{"compound": "Ti", "space_group": "P6/mmm", "system": "+0.8% biaxial strain in the (11-20) plane", "method": "MACE-MPA-0 (machine-learned potential)", "volume [Å³/atom]": 17, "observed": "unstrained Ti (P63/mmc): volume 17.66 Å³/atom (diffraction)"}
{"compound": "HfOS", "space_group": "P2_13, No. 198", "method": "DFT (PBE)", "volume [Å³/atom]": 16}
{"compound": "Ba2BiNbO6", "space_group": "P4/mmm", "method": "PW91", "volume [Å³/atom]": 16}
{"compound": "InGa3Al2N6", "space_group": "Cm", "system": "-2% biaxial strain in the (001) plane", "method": "DFT (PBE)", "volume [Å³/atom]": 12}
{"compound": "LaO (lanthanum oxide)", "space_group": "Fm-3m, No. 225", "method": "DFT (PBEsol)", "volume [Å³/atom]": 17}
{"compound": "ordered ZrW0.5Mo0.5N2", "space_group": "Cm, No. 8", "system": "-1% (001) biaxial strain", "method": "PET-OMAD-S (machine-learned potential)", "volume [Å³/atom]": 11}
{"compound": "Ti-Ta-Cu-Pt compound Ti2TaCu6Pt3", "space_group": "Pmm2, No. 25", "method": "DFT (r2SCAN)", "volume [Å³/atom]": 14}
{"compound": "Mg3CuO4 (magnesium copper oxide)", "space_group": "Cm, No. 8", "method": "DFT (PBEsol)", "volume [Å³/atom]": 11}
{"compound": "Li-In-Hg compound Li2InHg", "space_group": "Fm-3m, No. 225", "system": "at 2 GPa", "method": "DFT (PBEsol)", "volume [Å³/atom]": 17}
{"compound": "NPSn2", "space_group": "R-3m, No. 166", "method": "PET-OMat-S (machine-learned potential)", "volume [Å³/atom]": 18}
{"compound": "BiLiO6Te", "space_group": "Imma, No. 74", "system": "+1.5% (001) biaxial strain", "method": "DFT (PBEsol)", "volume [Å³/atom]": 16}
{"compound": "Sc2NbO5 (scandium niobium oxide)", "space_group": "Cmc2_1, No. 36", "method": "DFT (PBE)", "volume [Å³/atom]": 13}
{"compound": "sylvanite AgAuTe4", "method": "DFT (PBE)", "volume [Å³/atom]": 29, "observed": "volume 27.81 Å³/atom (diffraction)"}
{"compound": "Ag3Au3Pb2", "space_group": "R3m", "method": "DFT (PBEsol)", "volume [Å³/atom]": 19}
{"compound": "rock-salt AgCl", "space_group": "Fm-3m", "method": "DFT (PBE)", "volume [Å³/atom]": 22, "observed": "volume 21.33 Å³/atom (diffraction)"}
{"compound": "La2TiMnO6 (lanthanum titanium manganese oxide)", "space_group": "Fm-3m, No. 225", "method": "DFT (LDA)", "volume [Å³/atom]": 11}
{"compound": "Mn-Co compound MnCo7", "space_group": "P4/mmm, No. 123", "system": "-1.2% (001) biaxial strain", "method": "MEAM (force field)", "volume [Å³/atom]": 11}
{"compound": "AuBiZr2O6 (gold bismuth zirconium oxide)", "space_group": "P4/mmm, No. 123", "system": "at 6 GPa", "method": "DFT (PBE)", "volume [Å³/atom]": 14}
{"compound": "Li-Ca-In compound LiCaIn2", "space_group": "F-43m, No. 216", "method": "revPBE", "volume [Å³/atom]": 26}
{"compound": "CHfN2W2", "space_group": "I4/mmm, No. 139", "method": "DFT (PBE)", "volume [Å³/atom]": 11}
{"compound": "In4PAs2Sb", "space_group": "Amm2", "method": "DFT (PBE)", "volume [Å³/atom]": 30}
{"compound": "wurtzite AlSb", "space_group": "P6_3mc, No. 186", "method": "r2SCAN+D3(BJ)", "volume [Å³/atom]": 29, "observed": "AlSb (F-43m): volume 28.86 Å³/atom (diffraction)"}
{"compound": "Co3NiSi8 (cobalt nickel silicide)", "space_group": "C2/m, No. 12", "system": "+1% (001) biaxial strain", "method": "GFN1-xTB (tight binding)", "volume [Å³/atom]": 14}
{"compound": "B1 FK", "method": "DFT (PBEsol)", "volume [Å³/atom]": 19, "observed": "volume 19.11 Å³/atom (diffraction)"}